* tetragonal Ag3CuMg2Ca6 (#107): GGA-PBEsol energy of formation -0.16 eV per atom
* trigonal In2Ag2MgSr (#164), shear strain of +3% between the [1-100] and [0001] directions: r²SCAN density of states within about 0.2 eV of the Fermi level 0.395 states/eV per atom, energy relative to the unstrained cell 1.155 meV/atom, shear stress 0.516 GPa
* monoclinic CaGeBr4 (#12): rVV10 lowest optical phonon at the zone centre (negative if imaginary) 24.06 cm⁻¹
* tetragonal CdGeSe2 (#123): HSE volume 22.5 Å³ per atom
* tetragonal CdSiBi2 (#122), [100] axis strained by +2%, remaining dimensions unchanged: r²SCAN lowest optical phonon at the zone centre (negative if imaginary) 19.09 cm⁻¹
* orthorhombic PdNi5Mg3Sb3 (#44): MACE-MPA-0 (machine-learned potential) shear modulus (Hill average) 31.24 GPa, Young's modulus (Hill average) 85.48 GPa, highest zone-centre vibration of the computed cell 264.5 cm⁻¹, energy of mixing from MgPd2Sb and MgNi2Sb in the Fm-3m structure 7.863 meV/atom, Poisson's ratio (Hill average) 0.368, longitudinal speed of sound in a polycrystal 4.449 km/s
* cubic RhAgCaH6 (#216), +0.75% axial strain in the [001] direction: vdW-DF2 energy relative to the unstrained cell 0.066 meV/atom, uniaxial stress, positive in tension 0.430 GPa
* CaF2-type CoSi2: sX-LDA (remark: doubtful) density of states within about 0.4 eV of the Fermi level 0.271 states/eV per atom
* orthorhombic AlGa5P4Sb2 (#25), +1.5% biaxial (001) strain at constant perpendicular cell length: MS1 calculated band gap 0.63 eV
* 2H-WSe2, (0001)-plane biaxial strain: +0.75%: GFN1-xTB (tight binding) volume 19.1 Å³ per atom [lab value: unstrained WSe2 (P63/mmc): volume 20.26 Å³/atom (diffraction)]
* YInSe3 (R3c): r²SCAN lattice constant a 7.091 Å, lattice constant c 18.96 Å, density 5.319 g/cm³, mean distance to the nearest neighbour 2.725 Å, mean distance from Se to its 4 nearest neighbours 2.828 Å
* tetragonal Ga2AgY3 (#123): HSE energy of formation -0.56 eV per atom